Calculated properties

HSE06 predicts that Si2ON2 (space group Cmc21) has an electronic permittivity of 3.13, a lowest optical vibration at Γ of 183 cm⁻¹ and a highest vibration at Γ, with the longitudinal shift of 1240 cm⁻¹. When Sr4Ti3O10 (I4/mmm) is measured, the electronic permittivity is 4.7 (powder, infrared reflectivity fit). r2SCAN predicts that tetragonal Sr4Ti3O10 (space group I4/mmm) has an electronic permittivity of 5.09, a lowest optical vibration at Γ of 51 cm⁻¹ and a highest vibration at Γ, with the longitudinal shift of 751 cm⁻¹. r2SCAN predicts that antiperovskite Mg3AsN (space group Pm-3m) has an electronic permittivity of 8.59, a lowest optical vibration at Γ of 141 cm⁻¹ and a highest vibration at Γ, with the longitudinal shift of 629 cm⁻¹. Experiment gives HfSiO4 (phase not stated) an electronic permittivity of 3.8. r2SCAN predicts that hafnon (HfSiO4) has an electronic permittivity of 3.71, a lowest optical vibration at Γ of 144 cm⁻¹ and a highest vibration at Γ, with the longitudinal shift of 1110 cm⁻¹. HSE06 gives La3YO6 (space group Ia-3) an electronic permittivity of 3.70, a lowest optical vibration at Γ of 91 cm⁻¹ and a highest vibration at Γ, with the longitudinal shift of 560 cm⁻¹. HSE06 predicts that rhombohedral TlBO3 (space group R-3c) has an electronic permittivity of 4.00, a lowest optical vibration at Γ of 104 cm⁻¹ and a highest vibration at Γ, with the longitudinal shift of 1371 cm⁻¹.